Zn₃WN₄ (space group I4̄2m, tetragonal) was studied in HSE12s, where its theoretical E_gap equals 3.5 eV. Measurements on Zn3WN4 (Pmn21) find a band gap of 4.0 eV (powder, diffuse reflectance).

Within PBEsol+DMFT, Mg₂VO₃ (space group Immm, orthorhombic) is found to have a largest lasting magnetic moment of any d shell in the paramagnetic regime of 2.905 μB and a largest unscreened (instantaneous) d-shell local moment of 2.982 μB.

Within MACE-MPA-0 (machine-learned potential), Ni₂AuIn (space group P4/mmm, tetragonal) is found to have a lowest zone-centre optic mode frequency (negative when imaginary) of 88.01 cm-1.

Within DFT-r2SCAN, Zn6S3SeTe2 (space group Cm) is found to have a theoretical E_gap of 1.2 eV.

NiCu (space group P3m1, trigonal) (under 8 GPa) was studied in DFT-PBEsol, where its net spin moment equals 0.2 μB/atom.

Within DFT-HSE06, MgZn3Se4 (space group C2/m) (on the lattice of MgCd3Se4) is found to have a mean nearest-neighbor separation of 2.500 Å and an average distance from the Zn site to its 6 nearest neighbors of 2.837 Å.

Ti3Ru2Mg3 (space group P-62m) was studied in MACE-MPA-0 (machine-learned potential), where its elastic stiffness constant C44 equals 38.04 GPa, its Poisson's ratio from the Hill-averaged bulk and shear moduli equals 0.303, its v_L (polycrystal) equals 5.547 km s⁻¹, its polycrystalline transverse sound velocity equals 2.947 km s⁻¹ and its Debye temperature from elastic constants equals 379.1 K.

Within r2SCAN+D4, C₂H₁₂N₁₂O₄ (space group C2/c, monoclinic) (under 1 GPa) is found to have an electron effective mass m* of 7.16 m_e.